Simulation summary

## rhombohedral Al1 Bi1 Ga1 Sb1 (R3m)
MACE-MPA-0 (machine-learned potential) results
heat of formation: -0.06 eV atom⁻¹

## Sc3GaBAl3N8 (Pm)
WC results
remark: doubtful: it includes the strain energy of another functional's geometry
heat of formation: -1.21 eV atom⁻¹

## trigonal ordered LiSe0.75S0.25 (P3m1)
DFT (PBEsol) results
heat of formation: -0.90 eV atom⁻¹

## orthorhombic ordered Li3Sb0.5As0.5 (Amm2)
MACE-MPA-0 (machine-learned potential) results
heat of formation: -0.66 eV atom⁻¹

## orthorhombic ordered Ga0.5Al0.5As (Pmc21)
PET-OMAD-S (machine-learned potential) results
heat of formation: -0.36 eV atom⁻¹

## hexagonal Li1 S3 Se1 Te1 Y3 (P-6)
DFT-LDA results
heat of formation: -1.41 eV atom⁻¹

## CuSe2 (Pnnm)
PBE+D3(BJ) results
remark: doubtful: it includes the strain energy of another functional's geometry
heat of formation: -0.08 eV atom⁻¹
measured: formation enthalpy -39.31 kJ/mol (powder, 298.15 K, EMF)

## CdHg2S3 (P3m1)
TPSS results
remark: doubtful: it includes the strain energy of another functional's geometry
heat of formation: -0.25 eV atom⁻¹

## tetragonal C1 Mo2 N1 Ta2 (I-4m2)
r2SCAN meta-GGA results
heat of formation: -0.49 eV atom⁻¹

## trigonal Mg1 N6 Si3 Zn2 (P31m)
r2SCAN+D3(BJ)-ATM results
heat of formation: -0.80 eV atom⁻¹

## tetragonal barium titanium lead oxide Ba2TiPbO6 (P4mm)
revPBE results
remark: doubtful: it includes the strain energy of another functional's geometry
heat of formation: -2.21 eV atom⁻¹

## orthorhombic titanium molybdenum nitride TiMo3N2 (Imm2)
DFT (PBE) results
heat of formation: -0.60 eV atom⁻¹